| crystal | space group | case | functional | remark | result | experiment |
|---|---|---|---|---|---|---|
| NaCd4P3 | R-3m, #166 | (11-20) slab, 6.5 Å thin film | TM | doubtful: it includes the strain energy of another functional's geometry | surface formation energy 0.7 J/m² | - |
| Ti4Au4Al3Tl | P-43m, #215 | - | PET-OMat-S+D3(BJ) (machine-learned potential) | - | formation energy -0.3 eV per atom | - |
| RuCo4Si5 | P4/mmm | - | r²SCAN | - | bulk modulus B0 256 GPa | - |
| ScNi8P2 | C2/m, #12 | - | r²SCAN | - | electronic density of states near the Fermi level (within about 0.4 eV) 0.785 states/eV per atom | - |
| Fe3PtNi2 | P4/mmm, #123 | (110) slab, 7.3 Å thin film | HSEsol | - | work function 4.6 eV | - |
| YCuIn5 | P4/mmm, #123 | - | r2SCAN+D3(BJ)-ATM | - | electronic density of states near the Fermi level (within about 0.4 eV) 0.390 states/eV per atom | - |
| Ge4S2SeTe | R3m, #160 | (11-20) slab, 5.9 Å thin film | HSE | - | ionization energy 5.3 eV | - |
| alpha-cuprous aluminum tetrabromide | - | (101) slab, 5.0 Å thin film | HSE12 | - | electron affinity (EA) 2.6 eV | - |
| VCr2 | Cmcm, #63 | (010) slab, 18.2 Å thin film | r²SCAN | - | calculated electronic band gap 0.0 eV | - |
| NaLiBe2P2 | P-3m1 | neutral Na vacancy, 54-atom cell | HSE | doubtful: the k-mesh, or the interpolation on it, may be too coarse | calculated largest spacing between adjacent energy levels near the Fermi level 2.271 eV | - |
| Ca5ZnO6 | C2/m, #12 | substitutional mercury impurity at the zinc site, substitution level 1/4 | DD-PBE0 | - | calculated largest spacing between adjacent energy levels near the Fermi level 5.004 eV; calculated electronic gap between occupied and empty levels 5.004 eV | - |
| SrAu2Ag2 | I4/mmm, #139 | (100) slab, 8.3 Å thin film | optB88-vdW | - | work function 3.8 eV | - |
| Mg2Pt9Ag | P4/mmm, #123 | substitutional tin impurity at the magnesium site, substitution level 1/8 | GGA-PBEsol | - | electronic density of states near the Fermi level (within about 0.4 eV) 0.758 states/eV per atom | - |
| Fe6GaGe | Fm-3m, #225 | - | r²SCAN | - | ρ 8.168 g/cm^3; average nearest-neighbor distance ⟨dNN⟩ 2.579 Å; lattice parameter along the a axis 7.295 Å; mean interatomic distance between germanium and its 12 nearest neighbouring atoms 2.579 Å; mean interatomic distance between gallium and its 12 nearest neighbouring atoms 2.579 Å | - |
| C (carbon) | P6/mmm, #191 | two-dimensional (2D) nanosheet, N = 4 layers | rev-vdW-DF2 | doubtful | work function 4.4 eV | C (graphene monolayer, P63/mmc): work function = 4.4 eV (monolayer, UPS) |
| PdAl2 | Fm-3m, #225 | - | MS1 | doubtful | electronic density of states near the Fermi level (within about 0.4 eV) 0.334 states/eV per atom | - |
| hexagonal lanthanum sesquioxide | - | substitutional cadmium impurity at the lanthanum site, substitution level 1/18 | r²SCAN | - | net μ_spin per cell 1 Bohr magnetons; largest single-site spin moment (m_max) 0.176 Bohr magnetons | - |
| MnRuSe2 | P-4m2 | sheet, 3 layers | rVV10 | - | average nearest-neighbor distance ⟨dNN⟩ 2.468 Å; thickness d from the bottommost to the topmost atom 14.54 Å; average interlayer spacing 5.703 Å | - |
| V4Cr2Mn3 | P-3m1, #164 | (10-10) slab, 13.9 Å thin film | HSEsol | - | calculated electronic band gap 0.0 eV | - |
| Ni2Ge3O8 | C2/m | (110) surface, 4.9 Å film | vdW-DF2 | - | total magnetic moment per atom 0.3 μB/atom | - |
| HfNi3Ge2 | P63/mmc | (10-10) surface, 10.5 Å film | GGA-PBEsol | - | calculated electronic band gap 0.0 eV | - |
| SrMgAu2Ga2 | P-3m1, #164 | - | TM | - | calculated electronic band gap 0.0 eV | - |
| Nb2W3Mo2 | R-3m, #166 | neutral tungsten on the molybdenum site, vs. pure elements, 28 atoms/cell | GGA-PBEsol | - | defect formation energy 0.1 eV | - |
| Hf2MnRh | Fm-3m, #225 | (110) slab, 6.7 Å thin film | r²SCAN | doubtful: it includes the strain energy of another functional's geometry | surface formation energy 2.0 J/m² | - |